DFT results

Crystal & Space group & Case & Method & V/N [A^3/atom] & experimental value \\
\hline
hexagonal ordered InTe0.5Se0.5 & P6_3mc, hexagonal & - & rev-vdW-DF2 & 33.2 & - \\
monoclinic C10H12N2 & Cc, monoclinic & - & r2SCAN+D3(BJ) & 8.5 & volume = 8.86 Å³/atom (100 K, diffraction) \\
orthorhombic Pb2CdSnTe4 & Cccm, orthorhombic & -0.8% uniaxial strain along [100] & DFT-r2SCAN & 32.3 & - \\
monoclinic PdPt5 & C2/m, monoclinic & - & CHGNet 0.3.0 (machine-learned potential) & 15.6 & - \\